{"compound": "BiMgSe4Y4", "space_group": "#87", "method": "r²SCAN+rVV10", "energy of formation [eV/atom]": -1.7}
{"compound": "Cs2Cl", "space_group": "P4/nmm", "method": "vdW-DF3-opt2", "energy of formation [eV/atom]": -1.4}
{"compound": "PdS2U", "space_group": "#14", "method": "DFT (r2SCAN)", "energy of formation [eV/atom]": -1.3}
{"compound": "MoNO", "space_group": "#109", "method": "DFT (r2SCAN)", "energy of formation [eV/atom]": -1.1}
{"compound": "BiCs", "space_group": "#19", "method": "r²SCAN+rVV10", "energy of formation [eV/atom]": -0.5}
{"compound": "AsGeLiMgMn2", "space_group": "#129", "method": "DFT (r2SCAN)", "energy of formation [eV/atom]": -0.5}
{"compound": "Ga2La", "space_group": "#191", "method": "DFT (r2SCAN)", "energy of formation [eV/atom]": -0.8, "lab value": "formation enthalpy -207.6 kJ/mol (298 K, direct synthesis calorimetry)"}
{"compound": "AuKO2", "space_group": "#47", "method": "DFT (r2SCAN)", "energy of formation [eV/atom]": -0.9}
{"compound": "NO5Sc6", "space_group": "#12", "method": "DFT (r2SCAN)", "energy of formation [eV/atom]": -3.0}
{"compound": "B12CsN15", "space_group": "#1", "method": "DFT (r2SCAN)", "energy of formation [eV/atom]": -1.2}
{"compound": "GeSiH3", "space_group": "P-3", "method": "r²SCAN+rVV10", "energy of formation [eV/atom]": 0.0}
{"compound": "Sb2Zn", "space_group": "#96", "method": "DFT (r2SCAN)", "energy of formation [eV/atom]": 0.0}